Computed values

formula & symmetry & functional & result & observed \\
\hline
gallium phosphate (GaPO$_4$) & C222$_1$ & B3LYP & theoretical minimum direct band gap 6.70 eV; theoretical band-gap energy (incl. SOC) 6.70 eV; D$_{calc}$ 2.95 g/cm³; decomposition energy ΔE$_d$ (compound minus competing phases) 6 meV per atom & density 3.26 g/cm³ (orthorhombic (pseudotetragonal), metastable modification, X-ray density); GaPO4 (P3121): band gap 7.1 eV \\
Bi1 Sb1 Te3 & R3m & HSE06+D3 & theoretical minimum direct band gap 0.42 eV; D$_{calc}$ 7.55 g/cm³; decomposition energy ΔE$_d$ (compound minus competing phases) 2 meV per atom & - \\
Li1 Mg1 N3 Si1 Sr1 & C2/m & HSE06 & theoretical minimum direct band gap 4.35 eV & - \\
Al1 O4 Ru1 & P2$_1$/c & HSE06 & theoretical minimum direct band gap 1.84 eV; theoretical band-gap energy (incl. SOC) 1.76 eV & - \\